Nb3AlN2 in P63/mmc was studied in HSEsol, where its lowest zone-center optical phonon frequency (negative if imaginary) equals 60.54 cm^-1.
Within SevenNet-0 (machine-learned potential), Sc₄RuCo in P4/mmm (under biaxial strain of +1% in the (001) plane) is found to have a strain energy of 1.336 meV per atom and an average of the two in-plane principal stresses (tension taken as positive) of 1.098 GPa.
Within PBEsol, Al₃N₂As in Cmc2₁ (under biaxial strain of +1.5% in the (001) plane) is found to have a theoretical band gap of 1.63 eV.
calcium zirconate in I4/mcm was studied in HSE06, where its volume equals 13.2 A^3/atom. Experimentally, CaZrO3 (Pm-3m) has a volume of 12.99 Å³/atom (diffraction).
CsMg4N2As in P4/mmm was studied in LDA (remark: doubtful: it includes the strain energy of another functional's geometry), where its enthalpy of formation equals -0.67 eV/atom.
Cd2La3YO8 in Amm2 was studied in PBEsol, where its theoretical smallest valence-to-conduction band gap at the same k-point equals 0.719 eV.
LaCoNb₂O₇Cl in P4/mmm was studied in PBEsol+DMFT, where its long-time d-shell moment in the paramagnet (maximum over sites) equals 2.871 μ_B and its largest unscreened (instantaneous) d-shell local moment equals 2.902 μ_B.
bismuth tantalate in Cmc2₁ was studied in PBEsol, where its compression modulus equals 81 GPa.
Within r2SCAN, HMnOI in Pmc2₁ is found to have a hole conductivity effective mass (directional harmonic mean) of 0.551 m_0 and a largest on-site spin moment of 4.524 μ_B.
Within PET-MAD-S 1.6 (machine-learned potential), ordered Ga₀.₅Al₀.₅P₀.₅As₀.₅ in Pmm2 (under biaxial strain of -3% in the (001) plane) is found to have a volume of 20.9 A^3/atom.
TaNb₆ in I4/mmm (under biaxial strain of +1.6% in the (001) plane) was studied in SG4, where its theoretical band gap equals 0.00 eV.
Mn5Si3 in P63/mcm (-0.5% biaxial strain in the (0001) plane) was studied in r2SCAN (remark: doubtful: the average over energy may be far from the value at the Fermi level itself, and can even change the other way), where its average DOS within approximately ±0.4 eV of the Fermi level equals 0.934 states/eV per atom.
Within HSE06+D3(BJ), phosphorus in Im-3m (remark: doubtful: it includes the strain energy of another functional's geometry) is found to have an energy relative to the R-3m phase of 692.1 meV per atom.
ordered MgP₀.₅As₁.₅ in Cmc2₁ was studied in GAM, where its conduction-band effective mass equals 0.60 m_0.
Lu₅CSe₄ in I4 (lattice parameters set to La₅CSe₄ values) was studied in HSE06, where its theoretical band gap equals 0.00 eV.
indium sulfide in Cc (uniaxial strain ∥ [010]: -3%) was studied in HSE06, where its theoretical band gap equals 2.73 eV. Experimentally, unstrained In2S3 (I41/amd) has a band gap of 2.12 eV (powder, optical characterisation).